{"compound": "GaAlSe3 (gallium aluminum selenide)", "space_group": "#161", "method": "revM06", "calculated Eg^dir [eV]": 2.637}
{"compound": "Ga2AlNAs2", "space_group": "#119", "method": "HSE", "calculated Eg^dir [eV]": 0.713, "directional harmonic mean hole mass ⟨1/mh*⟩⁻¹ [m_0]": 0.198}
{"compound": "Mg2Zn3SSe4", "space_group": "R3m", "system": "+1.6% biaxial strain in the (10-10) plane, other dimensions held", "method": "HSE", "calculated Eg^dir [eV]": 2.449, "strain energy per atom [meV per atom]": 5.010, "⟨σ∥⟩ (tension positive) [GPa]": 2.044}
{"compound": "BeMgZn2S4 (beryllium magnesium zinc sulfide)", "space_group": "#111", "system": "(100) biaxial strain, ε = -1%", "method": "GGA-PBEsol", "calculated Eg^dir [eV]": 2.879}
{"compound": "MgZn4SSe4", "space_group": "#160", "system": "pressurized to 1.5 GPa", "method": "DD-PBE0", "calculated Eg^dir [eV]": 2.772}
{"compound": "RbLi2F3 (rubidium lithium fluoride)", "space_group": "#139", "method": "GW (G₀W₀@HSE06)", "calculated Eg^dir [eV]": 12.12}
{"compound": "wurtzite indium(III) phosphide", "space_group": "#186", "system": "+0.5% [1-100] uniaxial strain", "measured": "InP (P63mc): band gap = 1.42 eV (nanostructure, 300 K, photoluminescence)", "method": "HSE", "calculated Eg^dir [eV]": 1.423}
{"compound": "AcAgOTe", "space_group": "#129", "method": "CAM-B3LYP", "calculated Eg^dir [eV]": 4.675, "G_VRH [GPa]": 29.94, "Young's modulus (Voigt–Reuss–Hill average) [GPa]": 77.06, "elastic stiffness coefficient c11 [GPa]": 121.5, "elastic stiffness coefficient c12 [GPa]": 37.42, "elastic stiffness coefficient c13 [GPa]": 41.06}
{"compound": "SiGe", "space_group": "P21", "system": "-3% uniaxial strain along [100], other dimensions held", "method": "GFN1-xTB (tight binding)", "calculated Eg^dir [eV]": 0.855}
{"compound": "Bi2O2Te (bismuth oxytelluride)", "space_group": "#139", "system": "(001) biaxial strain, ε = +1.6%", "method": "HSE", "calculated Eg^dir [eV]": 1.492, "strain energy per atom [meV per atom]": 5.873, "⟨σ∥⟩ (tension positive) [GPa]": 2.857}
{"compound": "Cu2InBSe4", "space_group": "#82", "method": "r²SCAN+SOC", "calculated Eg^dir [eV]": 0.907}
{"compound": "InSiO3", "space_group": "#162", "method": "r²SCAN0", "calculated Eg^dir [eV]": 4.542}
{"compound": "Zn3Se2Te", "space_group": "#21", "method": "HSE", "calculated Eg^dir [eV]": 2.087}
{"compound": "Ag2Ga2S3Te", "space_group": "C2", "method": "OFR2", "calculated Eg^dir [eV]": 0.993}
{"compound": "Cu2InGaO4", "space_group": "C2/m", "method": "GW (G₀W₀@HSE06)", "calculated Eg^dir [eV]": 2.584}
{"compound": "AgZn2InSe4", "space_group": "I-42m", "system": "-4.5% biaxial strain in the (001) plane, other dimensions held", "method": "SCAN0", "calculated Eg^dir [eV]": 2.632, "strain energy per atom [meV per atom]": 47.48, "⟨σ∥⟩ (tension positive) [GPa]": -7.314}